According to TPSS, Heusler MnCo2Si [No. 225] has a formation energy from the elements of -0.53 eV per atom. When it is measured, the formation enthalpy is -169.6 kJ/mol (powder, 298 K, high-temperature direct synthesis calorimetry).
According to DFT-r2SCAN, Sr4Zn intermetallic [No. 139] has a formation energy from the elements of -0.07 eV per atom.
At the MS2 level, K2SrNb2O7 [I4/mmm] shows a formation energy from the elements of -2.68 eV per atom.
According to rev-vdW-DF2, Pt2ZnPb2 intermetallic [No. 164] has a formation energy from the elements of -0.21 eV per atom.
According to OFR2, the cobalt platinum nickel silicide Co2PtNiSi2 [No. 115] has a formation energy from the elements of -0.41 eV per atom.
According to PET-MAD-S 1.6 (machine-learned potential), BaYSb [I4/mmm] has a formation energy from the elements of -1.07 eV per atom.
According to SevenNet-l3i5 (machine-learned potential), SrMg2PbTe4 [P2/m] has a formation energy from the elements of -0.92 eV per atom.
At the SOGGA11 level, LiSrHfNbO6 [No. 216] shows a formation energy from the elements of -2.51 eV per atom.
At the WC level, RbSbV2O6 [No. 121] (remark: doubtful: it includes the strain energy of another functional's geometry) shows a formation energy from the elements of -1.90 eV per atom.
At the SevenNet-l3i5 (machine-learned potential) level, YIn5AlN7 [R3m] shows a formation energy from the elements of -0.15 eV per atom.
According to DFT-r2SCAN, BaCrPO6 [No. 149] has a formation energy from the elements of -2.37 eV per atom.
At the DFT-HSE06 level, SnAu2SbBi2 [No. 8] (remark: doubtful: it relaxed to a cell whose proportions differ from the given one's by over 8%) shows a formation energy from the elements of 0.00 eV per atom.